Computed values

crystal	theory	maximum local moment m_max [μ_B]	magnetisation μ_0M [T]	FM stabilisation energy against the most favourable competing order [meV per magnetic atom]	experiment
crednerite (CuMnO2)	r²SCANh	3.31	0.00	-42	ordered moment 3.03 μB (for Mn, 4 K, neutron powder diffraction)